Simulation summary

With r2SCAN meta-GGA, we obtain for In₄Al₃N₂As₅ (space group No. 160) (same cell size and shape as In₄Ga₃N₂As₅) a mean distance to the closest neighbouring atom of 2.354 Å and a mean first-shell distance ⟨R⟩ for the Al site of 2.342 Å. With PET-OMat-S (machine-learned potential), we obtain for FePt₂Cd (space group No. 123) (remark: without LO-TO splitting) a highest Γ-point phonon frequency of 242 cm⁻¹. With HSE06 hybrid DFT, we obtain for A-type Y2O3 (space group P-3m1) (-3% uniaxial strain along [11-20], other dimensions held) an electron band mass of 0.76 m_e. Calculations on Cs₂GeClBr₃ (space group No. 71) ((001) in-plane biaxial strain of -3%) with SCAN yield a hole effective mass (harmonic mean over directions) of 0.146 m_e. With DFT (PBEsol), we obtain for Hf₄ZnGaN₂ (space group No. 187) an E_form of -1.2 eV atom⁻¹. Calculations on Sr₂Bi₂O₇ (space group No. 12) (same cell size and shape as Ba₂Bi₂O₇) with DFT (PBEsol) yield a lowest photon energy hν with α ≥ 10 μm⁻¹ of 1.469 eV, a reflectance at 589 nm of 16.76 %, a 589 nm refractive index of 1.928, an extinction coefficient at 589 nm of 0.832, a 193 nm refractive index of 1.967 and an extinction coefficient at 193 nm of 0.717. With DFT-LDA, we obtain for La4PTe3 (space group Cmmm) a N(E) within ~0.2 eV of E_F of 0.521 states/eV per atom. Calculations on WCo₇ (space group No. 139) with PET-OMat-S (machine-learned potential) yield a volume per atom of 11 Å3/atom. With DD-r2SCANH, we obtain for MnTiF₆ (space group No. 225) a maximum spin magnetic moment on a single atom of 4.682 μ_B. With PBEsol+DMFT, we obtain for MnGeTe₄ (space group No. 12) a maximum dynamically screened moment of a d shell in the paramagnetic state of 3.704 μ_B and a largest unscreened (instantaneous) d-shell local moment of 3.893 μ_B. Calculations on VPd₂Au (space group No. 166) with RPA@r2SCAN yield an E − E(P4/mmm) of 62.35 meV per atom. Calculations on ramsdellite TiO₂ (+2.4% uniaxial strain parallel to [001]) with DFT (PBEsol) yield a calculated smallest direct gap of 2.690 eV. In the lab, unstrained TiO2 (anatase, I41/amd) shows a smallest direct gap of 3.98 eV (experiment quoted from earlier work). With r2SCAN meta-GGA, we obtain for Nb₃VCr₂Co₂ (space group No. 42) a N(E) within ~0.4 eV of E_F of 0.965 states/eV per atom. With DFT (PBEsol), we obtain for Cu2FeSiS4 (space group Pmn21) (spins up-down-up-down) a maximum spin magnetic moment on a single atom of 3.034 μ_B and an energy relative to the FM-initialized state of -8.463 meV per Fe atom. Experimentally, Cu2FeSiS4 (Pmn21) has an ordered moment of 2.9 μB (for Fe, 2 K, neutron powder diffraction). With r2SCAN meta-GGA, we obtain for As₃N₅ (space group No. 15) (external pressure of 10 GPa) (remark: doubtful: the cell's symmetry or starting geometry may have kept it from a lower structure) a hole effective mass (harmonic mean over directions) of 0.773 m_e. With DFT (PBEsol), we obtain for A15 V₃Ga (FM spin arrangement) (remark: doubtful) a magnetic moment of 0.0 μB/atom. Calculations on Co₃Cu (space group No. 187) with PET-OMat-S (machine-learned potential) yield an elastic stiffness c44 of 60.56 GPa, a Hill-averaged Poisson ratio of 0.306, a polycrystalline longitudinal sound velocity of 5.510 km s⁻¹, a transverse acoustic velocity v_T in polycrystalline form of 2.911 km s⁻¹ and an elastic Debye temperature θ_D of 434.7 K. With BEEF-vdW, we obtain for Co₅PtCu (space group No. 107) a magnetic moment of 1.2 μB/atom. Calculations on C₅H₆N₂O₅ (space group No. 2) with GW (G₀W₀@r2SCAN) yield a calculated VBM–CBM gap of 5.2 eV. Calculations on Mo2Au (space group I4/mmm) (at 10 GPa) with DFT (PBEsol) yield a calculated VBM–CBM gap of 0.0 eV. Calculations on SrIrRhO6 (space group P-31c) with r2SCAN meta-GGA yield a magnetic moment of 0.2 μB/atom. Calculations on Zn₇S₅SeTe (space group No. 160) with HSE06 hybrid DFT yield a lattice parameter along the a axis of 3.935 Å, a unit-cell parameter c of 67.71 Å, a crystal density of 4.523 g/cm3, a mean distance to the closest neighbouring atom of 2.377 Å, a minimum distance from S to its nearest neighbors of 2.334 Å and a maximum distance from S to its first-shell neighbors of 2.388 Å. With HSE06 hybrid DFT, we obtain for CdHg₂ZnS₄ (space group No. 156) an electron band mass of 0.12 m_e. Calculations on PbHgSe₂ (space group No. 123) with optB86b-vdW yield a calculated VBM–CBM gap of 0.0 eV. Calculations on Na₂ZnSiTe₄ (space group No. 82) with DFT (PBEsol) (remark: doubtful: it relaxed to a cell whose proportions differ from the given one's by over 8%) yield an E_form of -0.5 eV atom⁻¹. Calculations on Sr₂IrGa₂ (space group No. 12) with DFT (PBEsol) yield an E_form of -0.5 eV atom⁻¹. With mBEEF, we obtain for V₂CoNiSi₂ (space group No. 115) a N(E) within ~0.2 eV of E_F of 0.526 states/eV per atom and a maximum spin magnetic moment on a single atom of 0.638 μ_B. With r2SCAN+rVV10, we obtain for La₃Cu₄Sn₄ (space group No. 217) a N(E) within ~0.4 eV of E_F of 0.574 states/eV per atom. With HSE12s, we obtain for Ti₄O₅ (space group No. 87) ((001) in-plane biaxial strain of -2%) a calculated VBM–CBM gap of 0.0 eV. Calculations on Co3InSn2 (space group P4mm) with r2SCAN+rVV10 yield a volume per atom of 17 Å3/atom. With HSE06 hybrid DFT, we obtain for Pb₂TaO₄ (space group No. 139) an E_form of -1.7 eV atom⁻¹. Calculations on Ag7Au (space group C2/m) (on the lattice of Ag7Cu) with HSE06 hybrid DFT yield a N(E) within ~0.2 eV of E_F of 0.205 states/eV per atom.